{"compound": "ordered Zr0.2Ti0.8N", "space_group": "I4/mmm", "method": "LDA", "a [Å]": 3.022, "cell parameter along the c axis [Å]": 21.25, "crystallographic density D_x [g/cm3]": 6.035, "mean distance to the closest neighbouring atom [Å]": 2.068}
{"compound": "TaHfSi2", "space_group": "R-3m", "method": "r²SCAN", "remark": "doubtful: it includes the strain energy of another functional's geometry", "formation energy [eV atom⁻¹]": -0.3}
{"compound": "LiBS2", "space_group": "P3m1", "system": "+2% uniaxial deformation along [0001], cell otherwise fixed", "method": "SevenNet-l3i5 (machine-learned potential)", "strain energy E_s [meV per atom]": 2.566, "σ_uniaxial (tensile > 0) [GPa]": 2.688}
{"compound": "Sr2ZrSnO6", "space_group": "P4/mmm", "method": "PW91", "remark": "doubtful", "directionally averaged hole effective mass (harmonic mean) [m₀]": 1.361}
{"compound": "In2AlAsSb2", "space_group": "Imm2", "system": "pressure: 1.5 GPa", "method": "PBE", "average volume per atom [Å³/atom]": 31}
{"compound": "SnZn5S6", "space_group": "P3m1", "method": "PBE", "average volume per atom [Å³/atom]": 22}
{"compound": "2H-CuInO2", "space_group": "P6_3/mmc", "method": "r2SCAN+D4", "bulk modulus K [GPa]": 143}
{"compound": "ordered Cd0.2Zn0.8Se", "space_group": "I-4m2", "method": "LDA", "m_e* [m₀]": 0.08}
{"compound": "YAlAs2", "space_group": "P4/mmm", "system": "at the lattice parameters of ScAlAs2", "method": "PBEsol", "remark": "doubtful", "density of states within about 0.2 eV of the Fermi energy [states/eV per atom]": 0.208}
{"compound": "ZrTi3O8", "space_group": "P1", "system": "-1% biaxial strain in the (001) plane", "method": "LDA", "average volume per atom [Å³/atom]": 12}
{"compound": "Lu2NbVO8", "space_group": "I-4", "method": "PBEsol", "remark": "doubtful", "formation energy [eV atom⁻¹]": -3.1}
{"compound": "La4InSnSi4", "space_group": "P4/m", "method": "SevenNet-0 (machine-learned potential)", "bulk modulus K [GPa]": 60}
{"compound": "Mo2Re2SSe7", "space_group": "P3m1", "method": "r2SCAN+D3(BJ)", "average volume per atom [Å³/atom]": 20}
{"compound": "ordered Sn0.5Ge0.5Se0.25Te0.75", "space_group": "Cm", "system": "+1.6% strain applied along the [001] axis", "method": "LDA", "remark": "doubtful", "directionally averaged hole effective mass (harmonic mean) [m₀]": 0.104}
{"compound": "TaPbSe2", "space_group": "P-6m2", "method": "PBEsol", "density of states within about 0.2 eV of the Fermi energy [states/eV per atom]": 0.443, "average v_F [10⁵ m/s]": 4.936}
{"compound": "BiGaO3", "space_group": "I4/mcm", "system": "at the lattice parameters of BiAlO3", "method": "PBE", "m_e* [m₀]": 0.24}
{"compound": "Si11C", "space_group": "Pm", "system": "biaxially strained by +1% in the (001) plane", "method": "SCAN", "density of states within about 0.4 eV of the Fermi energy [states/eV per atom]": 0.041}
{"compound": "YAl4BN6", "space_group": "P3m1", "method": "PBEsol", "average volume per atom [Å³/atom]": 11}
{"compound": "Ge2STe", "space_group": "Pm", "method": "PBEsol", "average volume per atom [Å³/atom]": 24}
{"compound": "TiO2", "space_group": "P3_221", "system": "biaxially strained by -1.5% in the (0001) plane", "method": "PBEsol", "average volume per atom [Å³/atom]": 19, "observed": "unstrained TiO2 (P42/mnm): volume = 10.41 Å³/atom (diffraction)"}
{"compound": "MgSnN2", "space_group": "R3m", "system": "biaxially strained by +1% in the (11-20) plane", "method": "LDA", "average volume per atom [Å³/atom]": 14}
{"compound": "HfSiN2O", "space_group": "Cc", "method": "optB88-vdW", "remark": "doubtful: it includes the strain energy of another functional's geometry", "formation energy [eV atom⁻¹]": -2.1}
{"compound": "NdOI", "space_group": "P4/nmm", "system": "pressure: 8 GPa", "method": "HSEsol", "calculated E_gap [eV]": 3.0}
{"compound": "SnPtS3Se", "space_group": "P3m1", "system": "biaxially strained by -2.4% in the (0001) plane", "method": "r2SCAN+rVV10", "strain energy E_s [meV per atom]": 15.67, "mean biaxial stress (tension positive) [GPa]": -4.909}